Computed values

HISS run on O5 Sb2 Sr2 in C2/m finished: average volume per atom = 18.9 Å3/atom
MS2 run on Ir1 Mg1 Ta1 Zn1 in F4̄3m finished: ΔEf = -0.28 eV/atom
MS0 run on Hg3 Se2 Sn2 Te3 in R3m finished: DOS within ~0.2 eV of EF = 0.328 states/eV per atom
HSE06 run on Mo1 Si2 Zr1 in P2₁/m finished: average volume per atom = 15.6 Å3/atom
r²SCAN run on CrB-type YGe in Cmcm, under uniaxial strain of -2.4% in the [100] direction finished: average volume per atom = 22.5 Å3/atom
HSE12 run on B1 N1 in P6̄m2, pressure: 3 GPa finished: theoretical bandgap energy = 6.03 eV; vs observed: B1 N1 (P-6m2) at ambient pressure: optical gap 6.04 eV (deep-UV cryogenic micro-photoluminescence of the exciton)
HSE06 run on Gd2 La1 Pb9 in P3̄m1 finished: ΔEf = -0.42 eV/atom
PBEsol run on Hg1 Mg6 O7 in I4/mmm finished: frequency of the lowest Γ-point optical mode (negative values denote imaginary frequencies) = -133.7 cm⁻¹
LDA run on Ge1 Hf1 Ir1 Li1 in F4̄3m finished: me* = 0.42 m₀
LDA run on Ni2 Si2 Ti1 in P4/mbm, constrained to the MoNi₂Si₂ lattice (remark: doubtful) finished: maximum spin magnetic moment on a single atom = 0.033 Bohr magnetons
PET-OMat-S (machine-learned potential) run on Al1 As1 Ga4 Sb4 in Imm2 finished: bulk modulus K = 47 GPa
MACE-MPA-0 (machine-learned potential) run on Ba1 Ga2 Mg1 Zn1 in I4̄m2, under uniaxial strain of +1% in the [110] direction finished: frequency of the lowest Γ-point optical mode (negative values denote imaginary frequencies) = 67.36 cm⁻¹